DFT results

## Nb2Si2P5 (space group R3m, rhombohedral)
r²SCAN+D4 results
V/N: 18.5 A^3/atom

## LaGa6 (space group P4/mmm, tetragonal)
DFT-r2SCAN results
V/N: 20.3 A^3/atom

## NaBi3O6 (space group R3, rhombohedral)
r²SCANh results
V/N: 15.0 A^3/atom

## Lu2Br5Cl (space group Pnc2, orthorhombic)
DFT-r2SCAN results
V/N: 32.6 A^3/atom

## PrOs2Si2 (space group I4/mmm, tetragonal)
DFT-r2SCAN results
V/N: 17.6 A^3/atom
observed: volume 17.20 Å³/atom (diffraction)

## LiHfS2 (space group P63/mmc)
rev-vdW-DF2 results
V/N: 17.0 A^3/atom

## SrCaCoN2 (space group C2/m, monoclinic)
DFT-r2SCAN results
V/N: 17.1 A^3/atom

## Nb4CN2S2 (space group P-3m1, trigonal)
vdW-DF3-opt2 results
V/N: 13.3 A^3/atom